Simulation summary

Compound & Symmetry & Case & measured & Theory & Atomic volume [A^3/atom] \\
\hline
Co$_4$AlInGaGe & #25 & - & - & GGA-PBEsol & 12.4 \\
Ba$_2$CdC$_3$N$_6$ & #12 & - & - & PET-MAD-S 1.6 (machine-learned potential) & 17.3 \\
YTiNbIr2 & I-4m2 & - & - & MS-B86bl & 19.7 \\
zircon-type BiVO$_4$ & - & +1.6% (001) biaxial strain & unstrained BiVO4 (I41/amd): volume = 14.63 Å³/atom (diffraction) & MACE-MPA-0 (machine-learned potential) & 15.1 \\
NaBVO4 & I-4 & - & - & HSE06 & 12.2 \\
Sc$_2$AsO & #166 & - & - & LDA & 14.6 \\
intermetallic Au$_2$CuSn & #160 & - & - & HISS & 19.0 \\
intermetallic CoNi$_3$Cu$_2$ & #10 & - & - & GGA-PBEsol & 10.7 \\